rev-vdW-DF2 predicts that Se$_2$F (space group #12) has a Poisson's ratio (Hill) of 0.310. PBEsol predicts that Rb3CoH6 (space group Fm-3m) has a Poisson's ratio (Hill) of 0.245, an aggregate compressional wave velocity V$_P$ of 3.632 km/s, a transverse sound velocity v$_t$ of the polycrystalline aggregate of 2.111 km/s and a Θ$_D$ (elastic) of 283.2 K. r2SCAN gives rock-salt indium nitride a Poisson's ratio (Hill) of 0.254, an aggregate compressional wave velocity V$_P$ of 6.266 km/s, a transverse sound velocity v$_t$ of the polycrystalline aggregate of 3.599 km/s and a Θ$_D$ (elastic) of 510.5 K. As measured, InN (P63mc) has a Debye temperature of 660 K (calorimetric, fit over narrow temperature range, heat capacity Debye fit). HSE06 gives Cs2NaFeF6 (space group Fm-3m) a Poisson's ratio (Hill) of 0.292, an aggregate compressional wave velocity V$_P$ of 3.684 km/s, a transverse sound velocity v$_t$ of the polycrystalline aggregate of 1.996 km/s and a Θ$_D$ (elastic) of 257.7 K. PBEsol gives cubic cesium tin chloride (space group #221) a Poisson's ratio (Hill) of 0.320, an aggregate compressional wave velocity V$_P$ of 3.380 km/s, a transverse sound velocity v$_t$ of the polycrystalline aggregate of 1.740 km/s and a Θ$_D$ (elastic) of 180.2 K. r2SCAN gives rock-salt KCl (space group Fm-3m) a Poisson's ratio (Hill) of 0.271, an aggregate compressional wave velocity V$_P$ of 4.107 km/s, a transverse sound velocity v$_t$ of the polycrystalline aggregate of 2.302 km/s and a Θ$_D$ (elastic) of 242.5 K. Measurements on it find a Poisson's ratio of 0.27 (sylvite, isotropic polycrystal average), a longitudinal speed of sound of 3.926 km/s (295 K, Voigt-Reuss-Hill average of measured elastic constants), a transverse speed of sound of 2.187 km/s (rock salt, 295 K, Hill average from single-crystal elastic constants, ultrasonic pulse) and a Debye temperature of 227 K (from elastic constants). r2SCAN predicts that NbIr$_2$ (space group #227) has a Poisson's ratio (Hill) of 0.309, an aggregate compressional wave velocity V$_P$ of 5.384 km/s, a transverse sound velocity v$_t$ of the polycrystalline aggregate of 2.830 km/s and a Θ$_D$ (elastic) of 374.4 K. optPBE-vdW gives Pd$_7$Ge (space group #225) a Poisson's ratio (Hill) of 0.392, an aggregate compressional wave velocity V$_P$ of 4.337 km/s, a transverse sound velocity v$_t$ of the polycrystalline aggregate of 1.829 km/s and a Θ$_D$ (elastic) of 247.4 K. BEEF-vdW gives Zn$_3$CuO (space group #221) (lattice parameters set to Ni$_3$CuO values) a Poisson's ratio (Hill) of 0.404, an aggregate compressional wave velocity V$_P$ of 6.271 km/s, a transverse sound velocity v$_t$ of the polycrystalline aggregate of 2.513 km/s and a Θ$_D$ (elastic) of 379.6 K. rVV10 predicts that SnTe$_2$ (tin ditelluride) (space group #205) (Pbca prior to optimization) has a Poisson's ratio (Hill) of 0.441, an aggregate compressional wave velocity V$_P$ of 2.560 km/s, a transverse sound velocity v$_t$ of the polycrystalline aggregate of 0.834 km/s and a Θ$_D$ (elastic) of 84.44 K. LDA gives Pd7Cu (space group Fm-3m) a Poisson's ratio (Hill) of 0.376, an aggregate compressional wave velocity V$_P$ of 5.042 km/s, a transverse sound velocity v$_t$ of the polycrystalline aggregate of 2.250 km/s and a Θ$_D$ (elastic) of 315.4 K. PBEsol predicts that Li$_2$MoSe$_4$ (space group #227) has a Poisson's ratio (Hill) of 0.310, an aggregate compressional wave velocity V$_P$ of 3.351 km/s, a transverse sound velocity v$_t$ of the polycrystalline aggregate of 1.759 km/s, a Θ$_D$ (elastic) of 207.6 K and an orientationally averaged effective hole mass (harmonic average) of 0.326 m₀. vdW-DF-C09 gives FePd$_2$Ni (space group #10) a Poisson's ratio (Hill) of 0.328, an aggregate compressional wave velocity V$_P$ of 5.540 km/s, a transverse sound velocity v$_t$ of the polycrystalline aggregate of 2.805 km/s and a Θ$_D$ (elastic) of 397.8 K. PBEsol gives Pd$_7$Pb (space group #225) a Poisson's ratio (Hill) of 0.387, an aggregate compressional wave velocity V$_P$ of 4.338 km/s, a transverse sound velocity v$_t$ of the polycrystalline aggregate of 1.864 km/s and a Θ$_D$ (elastic) of 251.7 K. r2SCAN predicts that VCo$_2$ (space group #71) (remark: doubtful) has a Poisson's ratio (Hill) of 0.312, an aggregate compressional wave velocity V$_P$ of 6.183 km/s, a transverse sound velocity v$_t$ of the polycrystalline aggregate of 3.229 km/s and a Θ$_D$ (elastic) of 477.3 K. PBEsol gives TaMo (space group #227) a Poisson's ratio (Hill) of 0.364, an aggregate compressional wave velocity V$_P$ of 4.924 km/s, a transverse sound velocity v$_t$ of the polycrystalline aggregate of 2.275 km/s and a Θ$_D$ (elastic) of 300.7 K. LDA gives Cu$_3$Mg (space group #221) a Poisson's ratio (Hill) of 0.334, an aggregate compressional wave velocity V$_P$ of 5.092 km/s, a transverse sound velocity v$_t$ of the polycrystalline aggregate of 2.545 km/s and a Θ$_D$ (elastic) of 369.9 K. r2SCAN predicts that TaRu$_4$Au (space group #216) has a Poisson's ratio (Hill) of 0.379, an aggregate compressional wave velocity V$_P$ of 5.042 km/s, a transverse sound velocity v$_t$ of the polycrystalline aggregate of 2.227 km/s and a Θ$_D$ (elastic) of 301.6 K. PBEsol gives Hf$_3$TaN (space group #221) a Poisson's ratio (Hill) of 0.258, an aggregate compressional wave velocity V$_P$ of 4.767 km/s, a transverse sound velocity v$_t$ of the polycrystalline aggregate of 2.720 km/s and a Θ$_D$ (elastic) of 349.8 K. PBEsol gives Ba$_3$ScO (space group #221) a Poisson's ratio (Hill) of 0.274, an aggregate compressional wave velocity V$_P$ of 3.232 km/s, a transverse sound velocity v$_t$ of the polycrystalline aggregate of 1.803 km/s and a Θ$_D$ (elastic) of 187.0 K. PBEsol predicts that BaFeMnP$_2$ (space group #119) has a Poisson's ratio (Hill) of 0.282, an aggregate compressional wave velocity V$_P$ of 5.128 km/s, a transverse sound velocity v$_t$ of the polycrystalline aggregate of 2.824 km/s and a Θ$_D$ (elastic) of 361.3 K. rVV10 predicts that CSe$_2$ (carbon diselenide) (space group #136) (remark: doubtful: two programs disagree under rVV10) has a Poisson's ratio (Hill) of 0.377. PBEsol gives Rb$_3$FeH$_6$ (space group #225) (remark: doubtful) a Poisson's ratio (Hill) of 0.282, a transverse sound velocity v$_t$ of the polycrystalline aggregate of 1.917 km/s and a Θ$_D$ (elastic) of 256.0 K. PBEsol predicts that LiBa$_2$O$_6$Br (space group #225) has a Poisson's ratio (Hill) of 0.276, an aggregate compressional wave velocity V$_P$ of 5.129 km/s, a transverse sound velocity v$_t$ of the polycrystalline aggregate of 2.852 km/s and a Θ$_D$ (elastic) of 403.8 K. PBEsol predicts that La$_3$RuSn (space group #221) has a Poisson's ratio (Hill) of 0.295, an aggregate compressional wave velocity V$_P$ of 3.765 km/s, a transverse sound velocity v$_t$ of the polycrystalline aggregate of 2.031 km/s and a Θ$_D$ (elastic) of 215.1 K. LDA gives MgNi2 (space group Fd-3m) a Poisson's ratio (Hill) of 0.281, an aggregate compressional wave velocity V$_P$ of 6.274 km/s, a transverse sound velocity v$_t$ of the polycrystalline aggregate of 3.461 km/s and a Θ$_D$ (elastic) of 498.9 K. PBEsol predicts that C15 ZrCo$_2$ has a Poisson's ratio (Hill) of 0.297, an aggregate compressional wave velocity V$_P$ of 6.165 km/s, a transverse sound velocity v$_t$ of the polycrystalline aggregate of 3.312 km/s and a Θ$_D$ (elastic) of 467.2 K. In experiments on it, the Debye temperature is 420 K (from elastic constants). PBEsol gives rock-salt cesium hydride (space group #225) a Poisson's ratio (Hill) of 0.203, an aggregate compressional wave velocity V$_P$ of 2.348 km/s, a transverse sound velocity v$_t$ of the polycrystalline aggregate of 1.434 km/s and a Θ$_D$ (elastic) of 150.9 K. PBEsol gives Co$_2$IrNi$_3$Ga$_2$ (space group #115) a Poisson's ratio (Hill) of 0.326, an aggregate compressional wave velocity V$_P$ of 5.471 km/s, a transverse sound velocity v$_t$ of the polycrystalline aggregate of 2.782 km/s and a Θ$_D$ (elastic) of 410.1 K. r2SCAN gives half-Heusler ScNiSb a Poisson's ratio (Hill) of 0.232, an aggregate compressional wave velocity V$_P$ of 5.623 km/s, a transverse sound velocity v$_t$ of the polycrystalline aggregate of 3.323 km/s and a Θ$_D$ (elastic) of 412.3 K. r2SCAN predicts that Cr6WSi (space group Pm-3) has a Poisson's ratio (Hill) of 0.313, an aggregate compressional wave velocity V$_P$ of 6.804 km/s, a transverse sound velocity v$_t$ of the polycrystalline aggregate of 3.553 km/s and a Θ$_D$ (elastic) of 515.2 K. PBEsol gives A15 Zr$_3$Sn (space group #223) a Poisson's ratio (Hill) of 0.327, an aggregate compressional wave velocity V$_P$ of 4.739 km/s, a transverse sound velocity v$_t$ of the polycrystalline aggregate of 2.405 km/s and a Θ$_D$ (elastic) of 288.4 K.